| formula | symmetry | system | theory | effective mass of electrons [m₀] | experiment |
|---|---|---|---|---|---|
| wurtzite ZnSe | P63mc | +3% biaxial strain in the (0001) plane | PBE | 0.08 | unstrained ZnSe (F-43m): electron mass 0.13 m_e |
| alpha-Bi2SeO5 | No. 39 | +1.5% [001] uniaxial strain, lateral dimensions fixed | optB88-vdW | 0.59 | - |